Computed values

Compound & Space group & System & Functional & Remark & Mean atomic volume [Å3/atom] & measured \\
\hline
Zr3TiS8 (zirconium titanium sulfide) & No. 166 & - & rev-vdW-DF2 & - & 22.2 & - \\
GeAsSe & No. 52 & +2.25% biaxial strain in the (001) plane & r²SCAN+D3(BJ) & - & 26.2 & unstrained GeAsSe (Pnna): volume = 24.94 Å³/atom (diffraction) \\
Li4CrFe3O8 & P2/m & -1.6% biaxial strain in the (001) plane & CHGNet 0.3.0 (machine-learned potential) & - & 9.2 & - \\
A15 Nb3Sn & Pm-3n & +0.8% uniaxial strain along [001] & HISS & - & 18.3 & unstrained Nb3Sn (Pm-3n): volume = 18.33 Å³/atom (diffraction) \\
LaSF & P4/nmm & - & DFT (r2SCAN) & - & 19.0 & volume = 18.96 Å³/atom (diffraction) \\
Ag3NbSe3Te & No. 160 & - & DFT (r2SCAN) & - & 30.4 & - \\
Ir3Co intermetallic & No. 139 & +1% uniaxial strain along [001] & DFT (r2SCAN) & doubtful & 13.6 & - \\
Pd2AuMg intermetallic & No. 131 & +1.5% uniaxial strain along [110] & DFT (r2SCAN) & - & 16.0 & - \\
In2AlN2As & No. 156 & - & DFT (r2SCAN) & - & 17.2 & - \\
MoCu8 intermetallic & No. 139 & - & GFN1-xTB (tight binding) & - & 15.5 & - \\
InAl3As4 (indium aluminum arsenide) & No. 47 & - & MACE-MPA-0 (machine-learned potential) & - & 19.7 & - \\
ErZr2Ga4 intermetallic & No. 139 & - & MACE-MPA-0 (machine-learned potential) & - & 19.9 & - \\